rhombohedral Hg8S6SeTe [No. 160] by DFT (r2SCAN) => formation enthalpy -0.21 eV atom⁻¹
Pt3Cd [Cmmm] by DFT (r2SCAN) => formation enthalpy -0.24 eV atom⁻¹
hexagonal HfWSe2Te2 [No. 187] by rVV10 => formation enthalpy -0.40 eV atom⁻¹
tetragonal KLi4CuO2Se [No. 123] by DFT-PBEsol => formation enthalpy -1.23 eV atom⁻¹
Au6MgAl [Fm-3m] by hybrid DFT (HSE06) => formation enthalpy -0.29 eV atom⁻¹
rhombohedral ZnSnAsSb [No. 160] by TM => formation enthalpy -0.03 eV atom⁻¹
tetragonal ZrIr2Ga [No. 123] by vdW-DF3-opt1 => formation enthalpy -0.72 eV atom⁻¹
tetragonal TaNbCu2Si4 [No. 99] by hybrid DFT (HSE06) => formation enthalpy -0.45 eV atom⁻¹
Ge4SSe2Te [P4/mmm] by DFT-PBEsol => formation enthalpy -0.17 eV atom⁻¹
rhombohedral gallium(III) antimonide (GaSb) [No. 166] by DFT-PBEsol => formation enthalpy -0.05 eV atom⁻¹ [measured: GaSb (F-43m): formation enthalpy -41.9 kJ/mol, or -0.217 eV per atom]
orthorhombic InGaPAs [No. 25] by hybrid DFT (HSE06) (remark: doubtful: it includes the strain energy of another functional's geometry) => formation enthalpy -0.39 eV atom⁻¹
monoclinic MgZnCd5O7 [No. 8] by DFT-PBEsol => formation enthalpy -1.29 eV atom⁻¹
tetragonal HfTi2Ru3 [No. 123] by DFT (LDA) (remark: doubtful: it includes the strain energy of another functional's geometry) => formation enthalpy -0.71 eV atom⁻¹
cubic Cs2SrMnBr6 [No. 225] by DFT-PBEsol => formation enthalpy -1.72 eV atom⁻¹
rhombohedral Pb5C2Ge2Sn [No. 160] by PET-MAD-S 1.6 (machine-learned potential) => formation enthalpy 0.87 eV atom⁻¹
triclinic Si3GeN4O2 [No. 1] by DFT (LDA) (remark: doubtful: it includes the strain energy of another functional's geometry) => formation enthalpy -1.58 eV atom⁻¹
orthorhombic Cu2ZnSnSe2S2 [No. 31] by LAK (remark: doubtful: it includes the strain energy of another functional's geometry) => formation enthalpy -0.57 eV atom⁻¹
monoclinic zinc gallium sulfide (ZnGa2S4) [No. 12] by rVV10 => formation enthalpy -0.77 eV atom⁻¹
tetragonal ZrTi2ZnIn2 [No. 139] by BEEF-vdW => formation enthalpy -0.16 eV atom⁻¹
cubic LiRh2In [No. 225] by PET-OMat-S (machine-learned potential) => formation enthalpy -0.30 eV atom⁻¹
K3AlGa2Sb3H3 [Cm] by MACE-MPA-0+D3(BJ) (machine-learned potential) => formation enthalpy -0.36 eV atom⁻¹
Ta3Si [Pm-3m] by DFT (LDA) => formation enthalpy -0.17 eV atom⁻¹ [measured: Ta3Si (P42/n): formation enthalpy -36.9 kcal/mol (298 K)]
orthorhombic strontium monosilicide (SrSi) [No. 62] by PBEsol+SOC (remark: doubtful: it includes the strain energy of another functional's geometry) => formation enthalpy -0.50 eV atom⁻¹ [measured: SrSi (Cmcm): formation enthalpy -103.4 kJ/mol (powder, 298 K, Knudsen effusion mass spectrometry and weight loss)]
hexagonal SnMgSeTe [No. 186] by MS1 (remark: doubtful: it includes the strain energy of another functional's geometry) => formation enthalpy -0.65 eV atom⁻¹
tetragonal CuAl3As2Se2 [No. 115] by SevenNet-0 (machine-learned potential) => formation enthalpy -0.56 eV atom⁻¹
trigonal MgSnSeO6 [No. 149] by RPA@r2SCAN => formation enthalpy -1.56 eV atom⁻¹
hexagonal Mg2Cu [No. 194] by AM05 => formation enthalpy 0.00 eV atom⁻¹ [measured: Mg2Cu (Fddd): formation enthalpy -28.8 kJ/mol (298 K)]
tetragonal MgY2Rh [No. 123] by hybrid DFT (HSE06) => formation enthalpy -0.57 eV atom⁻¹
LaZrPt2Ge2 [P-3m1] by rev-vdW-DF2 => formation enthalpy -1.04 eV atom⁻¹
hexagonal NaAcSbH [No. 187] by r2SCAN+SOC (remark: doubtful: it includes the strain energy of another functional's geometry) => formation enthalpy -0.82 eV atom⁻¹
monoclinic Ag4S5O [No. 5] by vdW-DF2 (remark: doubtful: it relaxed to a cell whose proportions differ from the given one's by over 8%) => formation enthalpy -0.02 eV atom⁻¹
TaVMn4Ga2 [I4/mmm] by MS0 (remark: doubtful) => formation enthalpy -0.27 eV atom⁻¹